Simulation summary

When the (11-20) surface of AcTlSe2 in R-3m (11.3 Å film) is calculated with sX-LDA, the computed lowest direct band-gap energy E_dir is 1.548 eV.

We ran r²SCAN on a (11-20) slab of KPF₆ in R-3 (t_film = 7.3 Å) and found that its computed lowest direct band-gap energy E_dir is 8.561 eV.

We ran HISS on NaAg₂AsO₄ in I-42m and found that its computed lowest direct band-gap energy E_dir is 3.144 eV.

When PdTl2F6 in P-3m1 is calculated with GGA-PBEsol, the computed lowest direct band-gap energy E_dir is 1.758 eV.

When Al₅P₂As₂Sb in R3m is calculated with HSE, the computed lowest direct band-gap energy E_dir is 1.462 eV and the harmonic average of the effective mass of holes over crystal directions is 0.288 m₀.

We ran HSE on Bi₂SbGaTe₆ in Pm (remark: doubtful) and found that its computed lowest direct band-gap energy E_dir is 0.806 eV.

We ran HSE on a (010) slab of Pb₄SnS₄Se in Imm2 (t_film = 5.9 Å) and found that its computed lowest direct band-gap energy E_dir is 1.966 eV.

We ran GGA-PBEsol on AuCoS₂ in R-3m and found that its computed lowest direct band-gap energy E_dir is 0.823 eV.

When a (100) slab of In₃Ga₂AsSb₄ in Imm2 (t_film = 6.7 Å) is calculated with r2SCAN+D4, the computed lowest direct band-gap energy E_dir is 0.421 eV.

When Cu₂ZnI₄ in I-42m is calculated with sX-LDA, the computed lowest direct band-gap energy E_dir is 3.147 eV. As measured, Cu2ZnI4 (I-42m) has a band gap of 3.1 eV (film, optical absorption).

We ran HSE on a (11-20) slab of Cd₃HgS₂Se₂ in R3m (t_film = 8.4 Å) and found that its computed lowest direct band-gap energy E_dir is 2.100 eV.

When LiLuSTe in P3m1 is calculated with HISS+SOC, the computed lowest direct band-gap energy E_dir is 3.593 eV and the harmonic average of the effective mass of holes over crystal directions is 0.327 m₀.

When a (110) slab of tetragonal AgGaS₂ (t_film = 16.0 Å) is calculated with HSE06@PBE, the computed lowest direct band-gap energy E_dir is 2.586 eV. In the lab, bulk AgGaS2 (I-42d) shows a band gap of 2.73 eV.

When the (010) surface of Cd2SnO4 in Pbam (9.9 Å film) is calculated with HSE, the computed lowest direct band-gap energy E_dir is 2.131 eV.

When a (11-20) thin film of Li₂TlAsI₆ (≈11-Å-thick layer, indices in the ordered crystal's lattice basis) is calculated with HSE12, the computed lowest direct band-gap energy E_dir is 2.545 eV.

We ran sX-LDA on a 2D sheet of SnPtO₄ in C2/m (3L) and found that its computed lowest direct band-gap energy E_dir is 3.934 eV.

We ran r²SCAN on K2HgGeSe4 in I-42m and found that its computed lowest direct band-gap energy E_dir is 1.926 eV.

When a (100) slab of CsHSe in P2₁/m (t_film = 9.5 Å) is calculated with GW (G0W0@r2SCAN) (remark: doubtful), the computed lowest direct band-gap energy E_dir is 5.403 eV.

When a (11-20) slab of AgGaTe₂ in R3m (t_film = 8.9 Å) is calculated with r2SCAN+SOC, the computed lowest direct band-gap energy E_dir is 0.907 eV. When bulk AgGaTe2 (chalcopyrite, I-42d) is measured, the band gap is 1.32 eV (300 K).

When Na₂InGaSe₄ in I-4 is calculated with HSEsol, the computed lowest direct band-gap energy E_dir is 2.490 eV.

When a (101) slab of Fr₂PoCl₄Br₂ in I4/mmm (t_film = 12.4 Å) is calculated with HSE, the computed lowest direct band-gap energy E_dir is 4.063 eV.

When a (11-20) slab of Pb₂STe in R3m (t_film = 10.6 Å) is calculated with GGA-PBEsol, the computed lowest direct band-gap energy E_dir is 1.308 eV.

When a (010) slab of Sr₂GeO₄ in P2₁/m (t_film = 14.6 Å) is calculated with GGA-PBEsol, the computed lowest direct band-gap energy E_dir is 3.293 eV.

When a (010) slab of Bi₃AsS₃ in P2₁/m (t_film = 10.3 Å) is calculated with GGA-PBEsol (remark: doubtful: the gap is so narrow that the bands may be crossed or inverted), the computed lowest direct band-gap energy E_dir is 0.143 eV.

When Cd₂Zn₃S₂Se₃ in R3m is calculated with r2SCAN+D4, the computed lowest direct band-gap energy E_dir is 1.262 eV.

When BaCuSF in P4/nmm is calculated with N12-SX, the computed lowest direct band-gap energy E_dir is 2.800 eV. In the lab, it shows a band gap of 3.2 eV (optical measurement).

We ran HSE on a (100) slab of FrNaH₂ in P4/nmm (t_film = 18.0 Å) and found that its computed lowest direct band-gap energy E_dir is 3.322 eV.

We ran HSE on a (010) slab of CsHgBrI₂ in P2₁/m (t_film = 6.7 Å) and found that its computed lowest direct band-gap energy E_dir is 3.888 eV.

When a (010) slab of Ag₂AuGaF₆ in C2/m (t_film = 17.1 Å) is calculated with r²SCAN, the computed lowest direct band-gap energy E_dir is 1.791 eV.

When the (010) surface of InGa3N2Sb2 in Cm (5.7 Å film) is calculated with GGA-PBEsol, the computed lowest direct band-gap energy E_dir is 0.634 eV.

When a (100) slab of Cs₂CaI₄ in I4/mmm (t_film = 12.1 Å) is calculated with HISS, the computed lowest direct band-gap energy E_dir is 5.181 eV.

When the (100) surface of YBiV2O8 in I-4m2 (10.8 Å film) is calculated with HSE, the computed lowest direct band-gap energy E_dir is 4.245 eV. As measured, bulk Bi0.5Y0.5VO4 (alloy, I41/amd) has a band gap of 2.7 eV (diffuse reflectance onset).